Computed values

Calculations on MnRhCl6 (C2) (spins parallel) with r2SCAN+rVV10 yield a volume of 22 Å³/atom.
With SOGGA, we obtain for RhCo3Al4 (P4/mmm, No. 123) a volume of 12 Å³/atom.
Calculations on GaAl4BP6 (P3m1, No. 156) with DFT-r2SCAN yield a volume of 19 Å³/atom.
Calculations on inverse Heusler Mn2CoGe (F-43m) with SevenNet-0 (machine-learned potential) yield a volume of 12 Å³/atom.
With DFT-PBEsol, we obtain for rocksalt CdTe (Fm-3m, No. 225) (ε_biax = -1.5% in the (111) plane) a volume of 26 Å³/atom. In experiments on unstrained CdTe (F-43m), the volume is 34.01 Å³/atom (diffraction).
Calculations on Ba3CaPb2O8 (P-3m1, No. 164) with DFT-HSE06 yield a volume of 19 Å³/atom.
Calculations on Hf3Br2Cl4 (P3m1, No. 156) (ε_biax = -0.75% in the (0001) plane) with HSE06+D3 yield a volume of 22 Å³/atom.
Calculations on TaP (I41md, No. 109) (ε_biax = +3% in the (100) plane) with MACE-MPA-0 (machine-learned potential) yield a volume of 16 Å³/atom.
Calculations on MgAgAlSe3 (Cm, No. 8) (Cm atomic arrangement with 57% mixed pairs) with DFT-PBEsol (remark: doubtful: it relaxed to a cell whose proportions differ from the given one's by over 8%) yield a volume of 25 Å³/atom.
Calculations on AlIn2Se3 (P1, No. 1) with rev-vdW-DF2 yield a volume of 28 Å³/atom.
Calculations on Hg3ZnS2Te2 (P3m1, No. 156) (ε_biax = +1.2% in the (0001) plane) with OFR2 yield a volume of 29 Å³/atom.
With DFT-PBEsol, we obtain for TiVGe (I4/mmm, No. 139) a volume of 15 Å³/atom.
Calculations on Y3Sc3Al2N8 (R3m, No. 160) (-1.5% [1-100] uniaxial strain) with DFT-PBEsol yield a volume of 12 Å³/atom.
With DFT-r2SCAN, we obtain for Ta (Fd-3m, No. 227) a volume of 19 Å³/atom. When Ta (P-421m) is measured, the volume is 18.41 Å³/atom (diffraction).
Calculations on Rb2GeBr3Cl2I (Cm, No. 8) (Cm atomic arrangement with 50% mixed pairs) with PET-MAD-S 1.6 (machine-learned potential) yield a volume of 33 Å³/atom.
With DFT-PBEsol, we obtain for Y3Sc3Zn2N2 (R-3m, No. 166) a volume of 19 Å³/atom.
With DFT-r2SCAN, we obtain for Mg2Zn2STe3 (R3m, No. 160) a volume of 29 Å³/atom.
With DFT-r2SCAN, we obtain for ilmenite CdTiO3 (R-3, No. 148) (at 2 GPa) a volume of 12 Å³/atom. When CdTiO3 (R-3) at ambient pressure is measured, the volume is 11.85 Å³/atom (diffraction).
With optB88-vdW, we obtain for Si4Ge3Sn (Amm2, No. 38) (at 1 GPa) a volume of 23 Å³/atom.
With HISS, we obtain for NiGe (C2/m, No. 12) a volume of 13 Å³/atom. Experimentally, NiGe (Pnma) has a volume of 13.40 Å³/atom (diffraction).
Calculations on La2NiZn3 (Pmm2, No. 25) with optB88-vdW yield a volume of 21 Å³/atom.
With PET-OMat-S (machine-learned potential), we obtain for NiSi2 (C2/m, No. 12) a volume of 13 Å³/atom. As measured, NiSi2 (Fm-3m) has a volume of 13.17 Å³/atom (diffraction).
Calculations on BaAu2Al2 (I4/mmm, No. 139) (at 0.5 GPa) with optB86b-vdW yield a volume of 23 Å³/atom.
Calculations on Y2Pt4In3 (P-3m1, No. 164) with SevenNet-l3i5 (machine-learned potential) (remark: doubtful: it relaxed to a cell whose proportions differ from the given one's by over 8%) yield a volume of 20 Å³/atom.
With DFT-r2SCAN, we obtain for LaRuC2 (Amm2, No. 38) a volume of 15 Å³/atom.
With DFT-PBEsol, we obtain for MnNi5Cu2 (I4/mmm, No. 139) (at 12 GPa) a volume of 10 Å³/atom.
Calculations on Sc4Au3Cu (P4/mmm, No. 123) with MACE-MPA-0 (machine-learned potential) yield a volume of 19 Å³/atom.
Calculations on ZrSn2S4Se2 (C2/m, No. 12) (ε_biax = +3% in the (001) plane) with HSE06+D3 yield a volume of 25 Å³/atom.
Calculations on LaTa2Ge2 (I4/mmm, No. 139) with PET-OMAD-S (machine-learned potential) yield a volume of 20 Å³/atom.
Calculations on Ta12Cu3Ni (I4/mmm, No. 139) with r2SCAN+rVV10 yield a volume of 16 Å³/atom.
Calculations on Ni3Zn3Ga2 (Pmmm) with DFT-r2SCAN yield a volume of 12 Å³/atom.
With MACE-MPA-0 (machine-learned potential), we obtain for Ba2Ag4In3Ga (P-4m2, No. 115) (+0.5% [110] uniaxial strain) a volume of 27 Å³/atom.